According to PET-OMat-S (machine-learned potential), tetragonal Ni5TlAs [P4/mmm] has a shear modulus (Hill average) of 48.22 GPa, a Young's modulus (Hill average) of 130.5 GPa, an elastic constant C11 of 196.5 GPa, an elastic constant C12 of 126.7 GPa, an elastic constant C13 of 122.0 GPa and an elastic constant C33 of 203.7 GPa.
According to PBEsol, YAgCd [C2/m] has a mean distance from the Cd site to its 10 nearest neighbours of 3.097 Å.
At the HLE17 level, C2H6Hg [P21/c] shows a mean electron mass of 1.49 m_e.
According to mBEEF, hexagonal ZnWN2 [P6_3mc] (at 10 GPa) has a calculated band gap of 0.00 eV.
According to SG4, triclinic C20H10N4O2 [P-1] (at 1 GPa) has a hole mass (harmonic mean over directions) of 2.817 m_e.
At the EAM (force field) level, tetragonal Al5PtPd2 [I4/mmm] shows a lowest optical phonon at the zone centre (negative if imaginary) of 75.80 cm⁻¹.
At the LDA level, hcp ruthenium (-1.6% biaxial strain in the (0001) plane) (remark: doubtful) shows an energy relative to the unstrained cell of 16.37 meV/atom.
At the r2SCAN level, rhombohedral Cd4SnS5 [R-3m] shows a volume of 21.2 Å³/atom.
At the LDA level, trigonal Ca3SeTe2 [P-3m1] shows a lowest optical phonon at the zone centre (negative if imaginary) of 79.28 cm⁻¹.
According to HSE06, trigonal Ca2MnS3 [P-3m1] (on the lattice of Ca2MgS3) has a calculated band gap of 2.37 eV.
According to PET-MAD-S 1.6 (machine-learned potential), orthorhombic HfSnS2Te2 [Imma] has an energy of formation of -0.79 eV/atom.
At the MACE-MPA-0 (machine-learned potential) level, cubic In2MnZnF6 [Fm-3m] (-1% uniaxial strain along [110]) shows an energy relative to the unstrained cell of 0.357 meV/atom and a uniaxial stress, positive in tension of -0.735 GPa.
According to PET-OMAD-S (machine-learned potential), tetragonal YLu2Au3 [P4/mmm] has a volume of 21.6 Å³/atom.
At the MS1 level, tetragonal CeCu2Pb2 [I4/mmm] shows a spin polarisation near the Fermi level of 36.50 % and a largest spin moment on one atom of 0.988 μB.
At the PBEsol level, monoclinic Fe4PtCo3 [C2/m] shows a volume of 11.5 Å³/atom.
According to rVV10, trigonal CdSnSeTe [P3m1] has a volume of 33.8 Å³/atom.
According to PBEsol, tetragonal TiMnPt2 [P4/mmm] has a density of states within about 0.2 eV of the Fermi level of 0.719 states/eV per atom, a mean Fermi velocity of 3.522 10⁵ m/s, a spin polarisation near the Fermi level of -46.25 %, a shear modulus (Hill average) of 110.5 GPa, a Young's modulus (Hill average) of 280.9 GPa and an elastic constant C11 of 286.4 GPa.
At the r2SCAN level, orthorhombic iron(II) selenate [Cmcm] (remark: not the ground state) shows a volume of 11.6 Å³/atom.
According to HSE06, monoclinic Ag2CdSiS2Se2 [C2] (-1.6% uniaxial strain along [010]) has a mean electron mass of 0.18 m_e.
At the r2SCAN+D3(BJ) level, triclinic SnTeS4 [P-1] (+0.5% biaxial strain in the (100) plane) shows a mean electron mass of 0.58 m_e.
At the PET-OMat-S (machine-learned potential) level, Mg2Zn4SeTe5 [P3m1] shows a lowest optical phonon at the zone centre (negative if imaginary) of 22.85 cm⁻¹.
At the HSE06+D3(BJ) level, orthorhombic C6H15Cl3CuN2O [Pna2_1] (at 0.5 GPa) shows a net moment of 0.04 μB/atom.
At the HSE06 level, tetragonal MgCu2SiS4 [I-42m] shows a volume of 18.9 Å³/atom. In the lab, MgCu2SiS4 (Pmn21) shows a volume of 18.83 Å³/atom (293 K, diffraction).
At the PET-OMat-S (machine-learned potential) level, monoclinic Co2Pd3Fe4 [C2/m] shows an energy of formation of 0.02 eV/atom.
At the r2SCAN level, monoclinic Sc4AlSiNO8 [P2_1/c] (on the lattice of Y4AlSiNO8) shows a calculated smallest direct gap of 3.890 eV.
At the mBEEF level, Ge2H4O2SSe [Pc] (remark: doubtful: it includes the strain energy of another functional's geometry) shows an energy of formation of -0.32 eV/atom.
At the PBEsol+DMFT level, Ti2FeIr2CuGa2 [P-4m2] (-0.5% biaxial strain in the (001) plane) shows a largest lasting moment of a d shell in the paramagnet of 0.973 μB, a largest instantaneous moment of a d shell of 1.901 μB and a mass enhancement of the quasiparticles of 1.974.
At the LDA level, monoclinic C2As2F12N2Te4 [P2_1/c] (at 4 GPa) shows a calculated smallest direct gap of 1.329 eV.
According to AM05, tetragonal Sc2CrPt9 [P4/mmm] has a density of states within about 0.4 eV of the Fermi level of 0.846 states/eV per atom, a spin polarisation near the Fermi level of 31.70 % and a largest spin moment on one atom of 2.706 μB.
According to PBEsol+D3(BJ), rhombohedral RbCl3 [R-3m] has a lowest optical phonon at the zone centre (negative if imaginary) of 56.59 cm⁻¹.
At the PET-OMat-S (machine-learned potential) level, LuB12 [Fm-3m] shows a volume of 8.0 Å³/atom.
According to PBEsol, orthorhombic PbCd2SnS4 [Pmmm] has a density of states within about 0.2 eV of the Fermi level of 0.168 states/eV per atom.